Computed values

Sc5Co2Pt (I4/mcm) | r2SCAN meta-GGA | volume 18.6 Å^3/atom
YRh6Ge4 (P-6m2) | r2SCAN meta-GGA | volume 15.4 Å^3/atom
C6H8N2 (P21/c) | r²SCAN+rVV10 | volume 8.7 Å^3/atom; vs experiment: volume = 9.10 Å³/atom (5 K, diffraction)
Sr3CaBi2O9 (P-1) | r2SCAN meta-GGA | volume 14.9 Å^3/atom